DFT results

InGa₂AlSe₄ (#156), neutral Ga-on-In antisite (Ga_In) (next to 1 Ga and 3 Se), 48-atom simulation cell
functional: r2SCAN+rVV10
theoretical widest gap near the Fermi level: 1.147 eV
theoretical gap between filled and empty levels: 1.147 eV

AgP₂BiS₆ (#2), Sb at the Bi position (Sb_Bi), 1/4 substitution
functional: HSE06
theoretical widest gap near the Fermi level: 2.163 eV
theoretical gap between filled and empty levels: 2.163 eV
measured: undoped AgP2BiS6 (P-1): band gap = 1.7 eV (powder, 295 K, diffuse reflectance)

Pb7S5Se2 (R-3m), neutral S vacancy (site 3 of 3), 42-atom cell
functional: GW (G0W0@PBE)
theoretical widest gap near the Fermi level: 0.515 eV
theoretical gap between filled and empty levels: 0.515 eV

Sr3ZnPtO6 (R-3c)
functional: HISS
theoretical widest gap near the Fermi level: 5.348 eV
theoretical gap between filled and empty levels: 5.348 eV

Al7P2As5 (Cm), neutral As vacancy (site 3 of 5), 42-atom cell
functional: HSE06
theoretical widest gap near the Fermi level: 0.707 eV
theoretical gap between filled and empty levels: 0.588 eV
net spin moment of the cell: 1 μB
largest spin moment on one atom: 0.069 μB

C₂NH₈Br (#11), Cl at the Br position (Cl_Br), 1/4 substitution
functional: GW (G0W0@r2SCAN)
theoretical widest gap near the Fermi level: 7.899 eV
theoretical gap between filled and empty levels: 7.899 eV

Li₂AgBiCl₆ (#146), neutral interstitial Li (Liᵢ), 30-atom simulation cell
functional: GW (G0W0@r2SCAN)
theoretical widest gap near the Fermi level: 2.537 eV
theoretical gap between filled and empty levels: 2.537 eV

CdCl₂, neutral Cl monovacancy (V_Cl) in a sheet, 36-atom simulation cell
functional: HSE06
theoretical widest gap near the Fermi level: 3.031 eV
theoretical gap between filled and empty levels: 1.090 eV
net spin moment of the cell: 1 μB
largest spin moment on one atom: 0.063 μB

hexagonal YGaO₃ (#185)
functional: r2SCAN0
theoretical widest gap near the Fermi level: 5.852 eV
theoretical gap between filled and empty levels: 5.852 eV

rhombohedral graphite (C), substitutional P (P_C), 1/50 substitution
functional: HSE06
theoretical widest gap near the Fermi level: 0.298 eV
theoretical gap between filled and empty levels: 0.000 eV
measured: undoped C (phase not stated): band gap = 5.5 eV (indirect)

NdTlMo₂O₈ (#126), vanadium at the Mo position, 1/4 substitution
functional: HSE06
remark: doubtful
theoretical widest gap near the Fermi level: 3.902 eV

Cd₄Hg₃Se₂Te₅ (#1), neutral Cd monovacancy (V_Cd) (site 4 of 4), 28-atom simulation cell
functional: HSE06
theoretical widest gap near the Fermi level: 0.634 eV
theoretical gap between filled and empty levels: 0.000 eV

CuSiO₃ (#51), Nb at the Si position (Nb_Si), 25% Nb doping
functional: HSE06
remark: not the ground state
theoretical widest gap near the Fermi level: 2.837 eV
theoretical gap between filled and empty levels: 0.000 eV
net spin moment of the cell: 3 μB
largest spin moment on one atom: 0.605 μB
measured: undoped CuSiO3 (dehydrated dioptase, R-3): band gap = 3.52 eV (powder, 300 K, UV-VIS reflectance)

wurtz-stannite Ag₂CdSiS₄, Mg at the Cd position (Mg_Cd), 1/4 substitution
functional: AK13
theoretical widest gap near the Fermi level: 2.671 eV
theoretical gap between filled and empty levels: 2.671 eV
measured: undoped Ag2CdSiS4 (Pmn21): band gap = 2.56 eV (powder, diffuse reflectance)

M-type GdTaO4 (C2/c), S substituting for O (4-fold site), 1 in 16
functional: PBEsol
theoretical widest gap near the Fermi level: 2.861 eV
theoretical gap between filled and empty levels: 2.861 eV

LiNbO3-type ZnSnO3 (R3c)
functional: HSE06+SOC
theoretical widest gap near the Fermi level: 3.127 eV
theoretical gap between filled and empty levels: 3.127 eV
measured: band gap = 3.4 eV